First-principles data

We ran revM06 on orthorhombic GaAlB2P4 in Amm2 (-3% equibiaxial strain in (001)) and found that its V/N is 14.9 Å³ per atom.

When MgHgO2 in C2/c is calculated with SevenNet-l3i5 (machine-learned potential), the V/N is 13.8 Å³ per atom.

We ran BEEF-vdW on rhombohedral hafnium tin selenide (HfSn2Se6) in R-3 (uniaxially strained by +1.2% along [11-20]) and found that its V/N is 29.6 Å³ per atom.

When tetragonal Y2Sc2Ge2N in I4/mmm is calculated with PET-OMat-S (machine-learned potential), the V/N is 20.2 Å³ per atom.

We ran PBEsol on Al5As4Sb in I-4m2 (+1% uniaxial strain along [001]) and found that its V/N is 24.2 Å³ per atom.

Measurements on unstrained CaMoO4 (I41/a) find a volume of 12.99 Å³/atom (298 K, diffraction). When scheelite-type CaMoO4 in I41/a (-1% biaxial strain in the (001) plane) is calculated with r2SCAN, the V/N is 12.8 Å³ per atom.

When PbGe4SSe4 in R3m is calculated with PBEsol, the V/N is 22.5 Å³ per atom.

We ran AM05 on orthorhombic copper lead phosphide (CuPb2P3) in Imm2 and found that its V/N is 24.6 Å³ per atom.

We ran N12 on hexagonal lanthanum platinum antimonide (LaPtSb) in P63mc and found that its V/N is 24.1 Å³ per atom.

We ran optPBE-vdW on orthorhombic intermetallic Ta2NbWRu2 in Cmmm and found that its V/N is 16.4 Å³ per atom.

When trigonal intermetallic PtAgBi2 in P-3m1 is calculated with r2SCAN, the V/N is 24.6 Å³ per atom.

When V3In in Cmmm is calculated with SevenNet-l3i5 (machine-learned potential), the V/N is 15.5 Å³ per atom.

We ran MACE-MPA-0 (machine-learned potential) on K2SrGeCl6 in R3 and found that its V/N is 31.9 Å³ per atom.

We ran PBEsol on tetragonal intermetallic MgPtPd2 in P4/mmm (+2% equibiaxial strain in (001)) and found that its V/N is 15.1 Å³ per atom.

When PbS (Fm-3m) is measured, the volume is 25.98 Å³/atom (200 K, diffraction). When galena (lead sulphide) is calculated with SCAN+rVV10, the V/N is 26.1 Å³ per atom.

When tetragonal intermetallic Y6InAgZn4 in I4/mmm is calculated with HSE06, the V/N is 23.9 Å³ per atom.

Experimentally, GeS2 (I-42d) has a volume of 22.88 Å³/atom (diffraction). We ran PBEsol on orthorhombic germanium disulphide in Pnnm and found that its V/N is 20.7 Å³ per atom.

We ran MACE-MPA-0 (machine-learned potential) on trigonal intermetallic Nb3Co2Cu in P-3m1 (uniaxially strained by +2% along [11-20]) and found that its V/N is 14.6 Å³ per atom.

When cubic intermetallic Ta3Pt in Pm-3n is calculated with optB88-vdW, the V/N is 17.5 Å³ per atom.

When tetragonal intermetallic LaPt2Cu2 in P4/mmm is calculated with r2SCAN, the V/N is 18.6 Å³ per atom.

We ran LDA on hexagonal intermetallic WAu3 in P63/mmc and found that its V/N is 16.3 Å³ per atom.

When cubic intermetallic NbPtAl in F-43m is calculated with r2SCAN, the V/N is 18.4 Å³ per atom.

We ran PBEsol on BaSrSc4S4Se4 in C222 (at 4 GPa) and found that its V/N is 24.9 Å³ per atom.

We ran PET-OMat-S (machine-learned potential) on monoclinic magnesium bismuth arsenide (Mg2Bi3As) in C2 and found that its V/N is 31.8 Å³ per atom.